Computed values

Task: estimate the GGA-PBEsol result for AgSnF6 [P-1].
Answer: lowest zone-center optical phonon frequency (negative if imaginary) 67.47 1/cm

In the lab, CsPbBr3 (Pnma) shows a volume of 39.83 Å³/atom (diffraction).
Task: estimate the LDA result for cesium lead bromide (CsPbBr3) [Cmcm] (remark: doubtful: it relaxed to a cell whose proportions differ from the given one's by over 8%).
Answer: cell volume per atom 34.6 Å³ per atom

Q: What does HSE06 give for VNi [P4/mmm]?
A: The compression modulus is 228 GPa.

Q: What does rVV10 give for NbReSeTe3 [P3m1] (remark: doubtful: two programs disagree under rVV10)?
A: The N(E) within ~0.2 eV of E_F is 0.833 states/eV per atom and the highest spin moment of any atom is 0.247 Bohr magnetons.

Task: estimate the GGA-PBEsol result for CoNi5 [P4/mmm] (-0.8% uniaxial strain along [110]).
Answer: N(E) within ~0.2 eV of E_F 1.366 states/eV per atom, spin polarisation near the Fermi level -75.51 %, highest spin moment of any atom 1.711 Bohr magnetons, strain energy 0.382 meV/atom and applied uniaxial stress (σ > 0 for tension) -1.494 GPa

Task: estimate the GGA-PBEsol result for La2AsSe [P4/mmm].
Answer: elastic-constant Debye temperature T_D 278.4 K

Q: What does GGA-PBEsol give for LiCdTeI [R3m]?
A: The lowest zone-center optical phonon frequency (negative if imaginary) is 28.61 1/cm, the mean phonon thermal conductivity κ_ph at a temperature of 300 K is 2.640 W/m·K, the lattice thermal conductivity perpendicular to the c axis at 300 K is 3.048 W/m·K, the lattice thermal conductivity parallel to c (300 K) is 1.823 W/m·K and the κ_l,avg (300 K, no isotope scattering) is 2.654 W/m·K.

Q: What does PET-OMAD-S (machine-learned potential) give for InAl3P3Sb [Pmm2] (+1.5% biaxial strain in the (001) plane)?
A: The strain energy is 2.781 meV/atom and the ⟨σ_∥⟩ (tension positive) is 1.255 GPa.